[optB86b-vdW] Ta12VMo11C4N12 (I4mm): density of states within about 0.4 eV of the Fermi level = 0.442 states/eV per atom
[PET-OMAD-S+D3(BJ) (machine-learned potential)] Ba8Pd4TeS3 (C2/m): formation energy = -1.1 eV per atom
[GAM] Ba2GeTe4 (P21/m) (remark: doubtful): mean electron effective mass = 0.75 electron masses
[DFT (r2SCAN)] Au4In2SnSb (I4/mmm), Ga substituting for Sn, 1 in 4: lattice constant a = 5.637 Å, lattice constant c = 11.44 Å, mean distance from the doped site to its 6 nearest neighbours = 2.702 Å, change in volume per atom = -1.139 %
[r²SCAN+SOC] Sn2HgS3(100) (I4/mmm), 7.9 Å film (remark: doubtful: it includes the strain energy of another functional's geometry): surface energy = 0.0 J/m²
[DFT (r2SCAN)] Mo7WCr (Fmm2): mean distance from W to its 8 nearest neighbours = 2.707 Å
[DFT (PBEsol)] ScRhCuSi2(100) (I-4m2), 7.7 Å film: density of states within about 0.2 eV of the Fermi level = 0.594 states/eV per atom
[PET-MAD-S 1.6+D3(BJ) (machine-learned potential)] Al3In2As2Sb3 (Cm): formation energy = -0.3 eV per atom
[hybrid DFT (HSE06)] Ti2NiAl3 (P63/mmc), (10-10) surface, 13.2 Å film: density of states within about 0.2 eV of the Fermi level = 0.287 states/eV per atom, spin polarisation near the Fermi level = -26.72 %, largest spin moment on one atom = 1.174 μB
[HISS] MnCoO4(110) (Imma), 8.0 Å film: net magnetic moment = 0.7 μB per atom
[hybrid DFT (HSE06)] Ca2Hf3O8(100) (C2/m), 15.7 Å film: ionization potential = 5.1 eV
[DFT-LDA] NiCu2Zn3(110) (P4/mmm), 7.6 Å film (remark: doubtful: it includes the strain energy of another functional's geometry): surface energy = 1.8 J/m²
[DFT (r2SCAN)] Ba3SrTa2O9 (P-3m1): lattice constant a = 5.968 Å, density = 7.136 g/cm³, mean distance to the nearest neighbour = 2.185 Å, mean distance from Ta to its 6 nearest neighbours = 2.016 Å [observed: a = 5.95, c = 7.47 Å (powder)]
[r²SCAN+D3(BJ)+SOC] NbRhPtCu(100) (I-4m2), 7.8 Å film (remark: doubtful: it includes the strain energy of another functional's geometry): surface energy = 3.2 J/m²
[DFT (r2SCAN)] Li3IrO4 (P-1): lattice constant a = 3.056 Å, lattice constant b = 4.985 Å, lattice constant c = 5.056 Å
[MGGAC] KBaSb(110) (F-43m), 17.3 Å film: ionization potential = 3.3 eV
[hybrid DFT (HSE06)] CuCd2GaTe3S (Cm): hole mass (harmonic mean over directions) = 0.276 m_e, energy of mixing from CuCd2GaTe4 and CuCd2GaS4 in the I-42m structure = 22.94 meV/atom
[DFT (PBEsol)] Ga2AlAs3 (F222): lattice constant a = 2.859 Å, lattice constant b = 7.142 Å, lattice constant c = 21.49 Å, density = 5.921 g/cm³, mean distance to the nearest neighbour = 2.605 Å, mean distance from As to its 6 nearest neighbours = 2.705 Å
[PBE0] Cs3RbPt2Bi4 (Amm2): theoretical band gap = 1.6 eV
[HSE03+SOC] Sc2GeTe4(001) (P-1), 12.8 Å film (remark: doubtful: it includes the strain energy of another functional's geometry): surface energy = 0.8 J/m²
[hybrid DFT (HSE06)] Ba2Ga3Al (Fmmm), K substituting for Ba (next to 4 Al and 8 Ga), 1 in 8: substitution energy = 1.4 eV
[DFT (r2SCAN)] Co2AlGe (P4/mmm), indium on the germanium site, 1 in 8 (remark: doubtful: the cells may be in different spin or electronic states, so their differences needn't come from the stated change): lattice constant a = 4.031 Å, lattice constant c = 2.894 Å, mean distance from the doped site to its 12 nearest neighbours = 2.672 Å, change in volume per atom = 2.892 %
[DFT (r2SCAN)] Ti2SnO6 (P-31m), indium on the titanium site, 1 in 6: theoretical widest gap near the Fermi level = 2.412 eV, theoretical gap between filled and empty levels = 0.000 eV
[DFT (r2SCAN)] TiW2Mn(110) (F-43m), 6.5 Å film (remark: doubtful): surface energy = 2.7 J/m²
[r²SCAN-L] Hf2PdNiSi2 (R3m): hole mass (harmonic mean over directions) = 0.622 m_e
[DFT (PBEsol)] Na2ZrF6 (P-31m), neutral O interstitial, 27-atom cell: theoretical widest gap near the Fermi level = 3.610 eV, theoretical gap between filled and empty levels = 3.610 eV
[PBEsol+DMFT] Mn4C (Pm-3m): largest lasting moment of a d shell in the paramagnet = 3.799 μB, largest instantaneous moment of a d shell = 3.919 μB
[hybrid DFT (HSE06)] HfTiZnGa(100) (I-4m2), 8.2 Å film: density of states within about 0.2 eV of the Fermi level = 0.696 states/eV per atom
[DFT (r2SCAN)] CoPt5 (P-62m), aluminum on the platinum site (next to 2 Co and 10 Pt), 1 in 30: density of states within about 0.4 eV of the Fermi level = 0.991 states/eV per atom, spin polarisation near the Fermi level = -32.62 %, largest spin moment on one atom = 2.354 μB
[DFT (r2SCAN)] NbS2 (R3m): density of states within about 0.2 eV of the Fermi level = 0.646 states/eV per atom
[DD-RSH-CAM] SiO2 (Pnnm): theoretical widest gap near the Fermi level = 11.10 eV, theoretical gap between filled and empty levels = 11.10 eV [observed: SiO2 (quartz, P3121): band gap 9.0 eV (approximate)]
[DFT (r2SCAN)] zircon-type ScVO4 (I41/amd), iron on the vanadium site, 25% Fe: net spin moment of the cell = 3 μB, largest spin moment on one atom = 2.169 μB